Calculated properties

## NbN (I4$_{1}$md, tetragonal), (1 1 0) facet, slab thickness = 5.1 Å
DFT-PBE results
calculated band gap: 0.16 eV
measured: bulk NbN (Fm-3m): band gap 0 eV (a metal, no gap)

## SnSi$_{5}$C$_{6}$ (Pm, monoclinic)
DFT-r2SCAN results
mean distance from C to its 4 nearest neighbours: 1.940 Å

## AlGa$_{4}$AsSb$_{4}$ (Cm, monoclinic)
DFT-PBEsol results
energy of mixing from Ga5AsSb4 and Al5AsSb4 in the Cm structure: 8.140 meV/atom

## HfSSe, atomically thin sheet
PW91 results
ionization potential: 5.88 eV

## 3R-MoS2 (R3m), sheet, 3 layers
DFT (LDA) results
hole mass (harmonic mean over directions): 0.811 m_e

## AuAg (Pmmn), (010) surface, 10.1 Å film
PBE+D3(BJ) results
density of states within about 0.2 eV of the Fermi level: 0.274 states/eV per atom

## NiPdGe$_{2}$ (Pmn2$_{1}$, orthorhombic)
MACE-MPA-0 (machine-learned potential) results
remark: without LO-TO splitting
top optical phonon: 240 cm⁻¹

## ScVMnCo (P4mm, tetragonal), (1 1 0) facet, slab thickness = 6.2 Å
DFT-PBE results
remark: doubtful: it includes the strain energy of another functional's geometry
surface energy: 2.00 J/m²

## α-Rh$_{2}$O$_{3}$, (0001) facet, slab thickness = 14.0 Å
DFT-PBE results
surface energy: 1.18 J/m²

## Cs$_{3}$P$_{2}$Br$_{9}$ (P$\bar{3}$m1, trigonal)
SevenNet-0 (machine-learned potential) results
energy of formation: -1.09 eV per atom

## Co$_{3}$Au (Pm$\bar{3}$m, cubic)
MACE-MPA-0 (machine-learned potential) results
remark: without LO-TO splitting
top optical phonon: 200 cm⁻¹

## SbI$_{3}$, atomically thin sheet
DFT-PBE results
ionization potential: 6.24 eV

## Ga$_{3}$AlP$_{2}$As$_{2}$ (R3m, rhombohedral), (11$\bar{2}$0) facet, slab thickness = 5.9 Å
DFT-r2SCAN results
remark: doubtful: it includes the strain energy of another functional's geometry
surface energy: 0.89 J/m²

## ordered Mo$_{0.25}$W$_{0.75}$S$_{2}$, atomically thin sheet
optB86b-vdW results
remark: doubtful: it includes the strain energy of another functional's geometry
energy of formation: -0.93 eV per atom

## Li2SiMoTe6 (Cm), Se substituting for Te (site 2 of 5), 1 in 18
DFT-HSE06 results
calculated widest gap near the Fermi level: 0.644 eV
calculated gap between filled and empty levels: 0.644 eV

## LaY (R3m), (11-20) surface, 5.5 Å film
DFT-PBE results
density of states within about 0.2 eV of the Fermi level: 2.135 states/eV per atom

## InGa3As2Sb2 (P3m1), (11-20) surface, 10.7 Å film
PET-MAD-S 1.6 (machine-learned potential) results
surface energy: 0.40 J/m²

## 1T-TiSe$_{2}$, neutral Li interstitial, 27 atoms per supercell
PBE+D3(BJ) results
largest shift of a host atom: 0.067 Å

## Hf$_{2}$ZrS$_{4}$Te$_{2}$, neutral Te on the Hf site in a sheet, 36 atoms per supercell
HSE06@PBE results
ionization potential: 6.05 eV

## trigonal Hf2SSeTe2 (P3m1, No. 156), neutral Vac_S center, 24-atom cell
vdW-DF results
density of states within about 0.4 eV of the Fermi level: 0.343 states/eV per atom

## NbNiSi (F$\bar{4}$3m, cubic), (1 1 0) facet, slab thickness = 7.9 Å
DFT (LDA) results
work function: 4.93 eV

## trigonal GaVC2 (P3m1, No. 156)
DFT-r2SCAN results
remark: doubtful: it relaxed to a cell whose proportions differ from the given one's by over 8%
density of states within about 0.4 eV of the Fermi level: 0.280 states/eV per atom

## ordered Sn$_{0.5}$Si$_{0.5}$O$_{2}$ (C222$_{1}$, orthorhombic)
DFT (LDA) results
mean electron mass: 0.54 electron masses

## TaC, (110) thin film, ~8 Å thick, outermost Ta replaced by Ti
DFT-PBEsol results
work function: 3.78 eV

## monoclinic Cs2NaAsO4 (P2_1/m, No. 11), V_{As}×, 32-atom cell, from the pure elements
PET-OMat-S (machine-learned potential) results
defect formation energy: 11.96 eV

## CdSe, (10$\bar{1}$0) thin film, ~8 Å thick, outermost Se replaced by Te
DFT-HSE06 results
calculated band gap: 1.76 eV

## AuCu2Sn (Ama2), (100) surface, 6.5 Å film
PBE+rVV10L results
work function: 4.61 eV

## 3C-AlN, (1 1 0) facet, slab thickness = 9.3 Å
DFT-HSE06 results
calculated band gap: 3.88 eV
measured: bulk AlN (zinc blende, F-43m): band gap 5.34 eV (indirect)

## LaYO$_{3}$ (C2/m, monoclinic)
DFT (LDA) results
mean distance from Y to its 7 nearest neighbours: 2.357 Å

## Zr$_{2}$N (P4$_{2}$/mnm, tetragonal)
DFT (LDA) results
density of states within about 0.2 eV of the Fermi level: 0.527 states/eV per atom

## Sc$_{2}$InAlN$_{4}$ (P3m1, trigonal)
HSEsol results
calculated band gap: 2.65 eV

## SmMn$_{2}$Si$_{2}$ (I4/mmm, tetragonal), (001) biaxial strain ε$_{∥}$ = -3%, ordered-cell indexing
DFT-r2SCAN results
largest spin moment on one atom: 5.121 μB